* hafnium gold mercury carbide (Hf4AuHgC2) (space group P-6m2): LAK volume per atom 17 Å^3/atom
* KLiCd3O4 (space group Cm): SCAN+rVV10 computed VBM–CBM gap 1.0 eV
* hexagonal SrNiO3 (space group P63/mmc), +2.4% biaxial strain in the (11-20) plane, other dimensions held: HSE computed VBM–CBM gap 3.1 eV
* Nb3Ru4In (space group R-3m), -1.5% biaxial strain in the (0001) plane: HSE12s D(E) averaged from about 0.2 eV below to about 0.2 eV above E_F 0.582 states/eV per atom, strain energy 9.591 meV/atom, average in-plane normal stress (+ tensile, − compressive) -6.776 GPa
* Ag6GeSO8 (space group I41/amd), -0.5% biaxial strain in the (001) plane: SevenNet-l3i5 (machine-learned potential) volume per atom 15 Å^3/atom; vs experiment: unstrained Ag6GeSO8 (I41/amd): volume = 14.42 Å³/atom (diffraction)
* C3H5N3O8 (space group Cmc21), at 4 GPa: r2SCAN+D3(BJ) (remark: doubtful) electron effective mass 6.36 m_0
* manganese aluminum silicide (Mn5AlSi4) (space group P4/mmm): r²SCAN magnetization M 0.7 μ_B/atom
* Sc5Ru4Ga (space group P4/mmm): GGA-PBEsol (remark: doubtful) D(E) averaged from about 0.2 eV below to about 0.2 eV above E_F 0.670 states/eV per atom
* FeRh2S4 (space group P-1), +2% uniaxial strain along [001]: HISS (remark: doubtful: the result may owe much to the strain of another method's geometry) highest spin magnetic moment among all atomic sites 1.767 μ_B
* KTlCl4 (space group I41/a): HSE12 computed VBM–CBM gap 4.3 eV
* SbAl2NAs2 (space group Imm2): vdW-DF2 (remark: doubtful: it includes the strain energy of another functional's geometry) E_form -0.2 eV per atom
* Hf-Ti-Al compound HfTiAl (space group P63/mmc): GGA-PBEsol bulk modulus 119 GPa
* HfSeTe (space group I212121): B1WC computed VBM–CBM gap 2.1 eV
* Mn-Ni compound MnNi7 (space group Im-3m), in the MnFe7 lattice: PBEsol+DMFT largest persistent d-electron local moment in the paramagnet 3.573 μ_B, largest instantaneous d-shell magnetic moment 3.718 μ_B
* vanadium boride (V5B6) (space group Cmmm), -1.2% (001) biaxial strain: PET-OMAD-S (machine-learned potential) volume per atom 8 Å^3/atom
* double perovskite NaLa2TaO6: r²SCAN volume per atom 14 Å^3/atom